wurtzite GaSb in P63mc | DFT-PBEsol | wavenumber of the lowest-lying optical phonon at the Brillouin zone centre (negative if imaginary): 36.82 1/cm | κ_ph(300 K) perpendicular to the c axis: 24.60 W/m·K [expt.: GaSb (cubic, F-43m): thermal conductivity 0.33 W/(cm K) (300 K)]
Ag2CdSiSe3Te in Cm, +3% biaxial strain in the (100) plane, other dimensions held | DFT-PBEsol | wavenumber of the lowest-lying optical phonon at the Brillouin zone centre (negative if imaginary): 31.16 1/cm
monoclinic Cd6SSe2Te3 in Pm | DFT-PBEsol (remark: without LO-TO splitting) | highest Γ-point phonon frequency: 258 1/cm
monoclinic AlBN2 in Pm, at 2.5 GPa | rev-vdW-DF2 (remark: without LO-TO splitting) | highest Γ-point phonon frequency: 1374 1/cm
monoclinic Cu2GeS3 in Cc, -0.8% uniaxial strain along [001] | HISS | theoretical minimum vertical band gap: 2.060 eV | energy relative to the unstrained structure: 0.377 meV/atom | uniaxial stress (tension positive): -0.798 GPa [expt.: unstrained Cu2GeS3 (Cc): band gap 1.65 eV (powder, 295 K, quantum-efficiency edge)]
OsPdAs in F-43m | PBEsol+SOC | formation energy per atom: 0.16 eV atom⁻¹
orthorhombic PtRhHf in Imm2, on the lattice of TaRhPt | DFT-r2SCAN | electron-phonon mass enhancement parameter λ: 0.428 | electron mean free path (EMFP) at 300 K: 6.679 nm
CaIn2PbIBr5 in P1 | DFT-HSE06 | V/N: 39.0 Å³/atom
trigonal Hg4Se3Te in P3m1 | PBEsol+D3(BJ) (remark: doubtful: it includes the strain energy of another functional's geometry) | formation energy per atom: -0.11 eV atom⁻¹
orthorhombic MoVP2 in Pmc21, 2 + 2 superlattice | PBEsol+SOC | DOS near E_F (about ±0.4 eV): 0.513 states/eV per atom
rhombohedral Sn2GaCuO6 in R3 | DFT-PBEsol | formation energy per atom: -1.44 eV atom⁻¹
trigonal Al2Zn2Se5 in P-3m1 | rVV10 | elastic tensor component C13: 16.82 GPa | elastic tensor component C33: 61.07 GPa | elastic tensor component C44: 12.11 GPa | Poisson's ratio from the Hill-averaged bulk and shear moduli: 0.291
rhombohedral Cu2TeBr6 in R-3, -2.4% uniaxial strain along [1-100] | optPBE-vdW | energy relative to the unstrained structure: 1.663 meV/atom | uniaxial stress (tension positive): -0.721 GPa
monoclinic Sn2ZnMgAs4 in Pc | DFT-PBEsol | theoretical minimum vertical band gap: 0.215 eV
monoclinic Nb2Ta2Hf4Si3Ge in C2 | DFT-HSE06 | theoretical band gap: 0.00 eV
tetragonal PtMn2Ge in P4/mmm | SCAN | DOS near E_F (about ±0.2 eV): 0.540 states/eV per atom | average band velocity magnitude at E_F: 4.796 10⁵ m/s | spin polarization near E_F: 4.93 % | largest local spin magnetic moment μ_spin: 3.902 Bohr magnetons
rhombohedral In5N2PAs2 in R3m | HSEsol | V/N: 21.6 Å³/atom
Ti3AuN in Pm-3m | HISS (remark: doubtful: the cells may be in different spin or electronic states, so their differences needn't come from the stated change) | wavenumber of the lowest-lying optical phonon at the Brillouin zone centre (negative if imaginary): 138.6 1/cm
monoclinic ScSb3Se4Te2 in Pm | HSE06+D3(BJ) | theoretical band gap: 0.73 eV
monoclinic Ca4Cd2SbAsBi2 in Cm | evGW0@r2SCAN | theoretical band gap: 0.93 eV
orthorhombic Sn2HfGeO8 in Pmmm | DFT-PBEsol (remark: without LO-TO splitting) | highest Γ-point phonon frequency: 816 1/cm
trigonal InGeAsS in P3m1 | r2SCAN+D3(BJ) | unit cell dimension a: 3.822 Å | c: 7.968 Å | ρ: 4.851 g cm⁻³ | mean nearest-neighbor separation: 2.488 Å
tetragonal PtNb2 in I4/mcm, +1.6% biaxial strain in the (001) plane | HISS+SOC | DOS near E_F (about ±0.2 eV): 0.548 states/eV per atom | energy relative to the unstrained structure: 14.07 meV/atom | direction-averaged in-plane stress σ_ip (positive for tension): 7.887 GPa
HgPSeS2 in C2/m | PET-OMAD-S+D3(BJ) (machine-learned potential) | V/N: 21.7 Å³/atom
orthorhombic AgW5 in Cmmm, +2% biaxial strain in the (001) plane | r2SCAN+D3(BJ)+SOC | V/N: 16.4 Å³/atom
rhombohedral Co3MoSi4 in R3 | DFT-HSE06 | bulk modulus B_0: 216 GPa
tetragonal Zn2HfY in P4/mmm | r2SCAN+SOC | formation energy per atom: -0.28 eV atom⁻¹
orthorhombic LuSeF in Cmcm | DFT-HSE06 (remark: doubtful: it includes the strain energy of another functional's geometry) | formation energy per atom: -3.02 eV atom⁻¹
orthorhombic CuCoMn2Y2Ge4 in C222 | DFT-PBEsol | theoretical band gap: 0.00 eV
cubic Ag3SO4F in P-43m, on the lattice of Ag3SeO4F | DFT-r2SCAN | mean nearest-neighbor separation: 1.958 Å | average distance from the S site to its 4 nearest neighbors: 1.491 Å
BaZn2GaSn in I4mm | DFT-PBEsol | elastic tensor component C33: 83.33 GPa | elastic tensor component C44: 28.32 GPa | free-carrier plasma energy averaged over all directions: 4.685 eV | free-carrier plasma energy in the ab plane: 4.803 eV | Drude plasma frequency for light polarized along c: 4.438 eV | ρ × λ (directional average): 17.76 10⁻¹⁶ Ω m²
D019 SnTi3 | HSE12s | DOS near E_F (about ±0.2 eV): 0.843 states/eV per atom